Computed values

Hf2ZrCN2 (P-3m1); GGA-PBEsol; a-axis lattice constant: 3.223 Å; c lattice constant: 7.888 Å; mass density: 11.43 g/cm3; average nearest-neighbor distance ⟨d$_{NN}$⟩: 2.275 Å
B2 RuAl (Pm-3m, #221); GGA-PBEsol; a-axis lattice constant: 2.976 Å; mass density: 8.065 g/cm3; average nearest-neighbor distance ⟨d$_{NN}$⟩: 2.578 Å; mean Al–neighbor distance (8 nearest neighbors): 2.578 Å [expt.: a = 2.992 Å (quoted from Fleischer et al.), density 7.95 g/cm³ (B2)]